First-principles data

Within PBE+D3(BJ), Zr₂HfSe₆ (P-3m1, No. 164) is found to have a lattice constant a of 3.732 Å and a lattice constant c of 18.15 Å.
A slab model of the (001) surface of AlPt (roughly 10 angstroms thick) was studied in DFT (PBE), where its lattice constant a equals 4.915 Å, its lattice constant b equals 4.915 Å, its mean distance to the nearest neighbour equals 2.559 Å and its height between the outermost atoms equals 8.065 Å.
Ta₂As₃P (Cm, No. 8) was studied in DFT (PBEsol), where its lattice constant a equals 9.204 Å, its lattice constant b equals 3.332 Å, its lattice constant c equals 7.697 Å, its density equals 9.958 g/cm³, its mean distance to the nearest neighbour equals 2.565 Å and its β of the conventional cell equals 119.2 °.
Within r2SCAN+D3(BJ), GaInSSe (P-6m2, No. 187) is found to have a lattice constant a of 3.809 Å and a lattice constant c of 16.25 Å.
Zinc-site indium (In_{Zn}) in ZnO (F-43m, No. 216) (substituted fraction x = 1/16) was studied in DFT (PBE), where its lattice constant a equals 4.657 Å, its mean distance from the doped site to its 4 nearest neighbours equals 2.102 Å and its change in volume per atom equals 2.643 %.
Within DFT (PBEsol), GeSi₂O₆ (C222, No. 21) is found to have a lattice constant a of 5.140 Å, a lattice constant b of 9.043 Å, a lattice constant c of 5.664 Å, a density of 2.836 g/cm³, a mean distance to the nearest neighbour of 1.629 Å and a mean distance from Ge to its 4 nearest neighbours of 1.733 Å.
Within r2SCAN+rVV10, PbBr₂ (Cmce, No. 64) is found to have a lattice constant a of 4.458 Å, a lattice constant b of 7.526 Å, a lattice constant c of 12.89 Å, a density of 5.637 g/cm³, a mean distance to the nearest neighbour of 3.038 Å and a mean spacing of the layers of 6.444 Å. In experiments on PbBr2 (Pnma), the density is 6.66 g/cm³.
Within DFT (PBE), Si substituting for P (site 7 of 8) in TaNbP2 (Cm) (12.5% Si) is found to have a lattice constant a of 11.90 Å, a lattice constant b of 3.329 Å, a lattice constant c of 13.53 Å, a mean distance from the doped site to its 6 nearest neighbours of 2.598 Å and a change in volume per atom of 0.801 %.
orthorhombic Co₂Si was studied in DFT (PBE), where its lattice constant a equals 4.879 Å, its lattice constant b equals 3.711 Å and its lattice constant c equals 7.036 Å. In the lab, it shows a = 4.906, b = 3.729, c = 7.09 Å (powder, Guinier X-ray diffraction, on the paper's own axes).
Within DFT-LDA, NbTaC₂ (P-6m2, No. 187) is found to have a lattice constant a of 3.008 Å, a lattice constant c of 5.682 Å, a density of 11.11 g/cm³, a mean distance to the nearest neighbour of 2.241 Å and a shortest distance between two atoms of 2.238 Å.
Ge substituting for Sb (next to 3 Se and 3 Te) in Sb2SeTe2 (R3m) (1 in 14) was studied in PBE+D3(BJ), where its lattice constant a equals 4.162 Å, its lattice constant c equals 29.18 Å, its mean distance from the doped site to its 6 nearest neighbours equals 2.907 Å and its change in volume per atom equals -1.056 %.
Within DFT (PBE), silicon-site indium (In_{Si}) in FeB-type TiSi (substituted fraction x = 1/16) is found to have a lattice constant a of 6.585 Å, a lattice constant b of 3.678 Å, a lattice constant c of 5.046 Å, a mean distance from the doped site to its 9 nearest neighbours of 2.716 Å and a change in volume per atom of 2.368 %.